DFT results

Task: estimate the r2SCAN result for tetragonal Cu₂BaSi₂ in I4/mmm, #139.
Answer: atomic volume 18.9 Å³/atom

Q: What does r2SCAN give for hexagonal Ir₃SrGe₂ in P6/mmm, #191?
A: The atomic volume is 17.7 Å³/atom.

Task: estimate the vdW-DF3-opt2 result for hexagonal Hg₃AsS₄Cl in P6₃mc, #186.
Answer: atomic volume 24.2 Å³/atom

Task: estimate the r2SCAN+rVV10 result for orthorhombic PoO₂HF in P2₁2₁2₁, #19.
Answer: atomic volume 11.4 Å³/atom

Q: What does r2SCAN+rVV10 give for monoclinic ordered Hg₀.₅Zn₀.₅CrO₄ in C2/m, #12?
A: The atomic volume is 13.1 Å³/atom.

Q: What does r2SCAN give for rhombohedral LaCsO₂ in R3m, #160?
A: The atomic volume is 21.3 Å³/atom.

Q: What does HSE06+D3 give for rhombohedral CrTlS₂ in R3m, #160?
A: The atomic volume is 20.1 Å³/atom.
As measured, it has a volume of 19.80 Å³/atom (diffraction).

Q: What does r2SCAN give for cubic AlMo₂Ti in Fm3̄m, #225?
A: The atomic volume is 15.4 Å³/atom.

Task: estimate the r2SCAN result for orthorhombic GaCuMg in Imma, #74.
Answer: atomic volume 15.4 Å³/atom

Q: What does r2SCAN+rVV10 give for rhombohedral TlKRb₂Cl₄ in R3m, #160?
A: The atomic volume is 28.1 Å³/atom.

Q: What does PBEsol give for hexagonal ordered PdSb₀.₅As₀.₅ in P6̄m2, #187?
A: The atomic volume is 18.7 Å³/atom.

Q: What does r2SCAN give for monoclinic BNT in P2₁, #4?
A: The atomic volume is 11.8 Å³/atom.

Q: What does r2SCAN give for monoclinic CuTlO in P2₁/m, #11?
A: The atomic volume is 19.3 Å³/atom.

Q: What does optB86b-vdW give for Tl3In2Cl7 in R3?
A: The atomic volume is 33.9 Å³/atom.

Task: estimate the optB86b-vdW result for trigonal Ge₂As₂Se₅ in P3̄m1, #164.
Answer: atomic volume 22.8 Å³/atom

Task: estimate the r2SCAN+D4 result for Bi2O2ICl in P4mm.
Answer: atomic volume 21.8 Å³/atom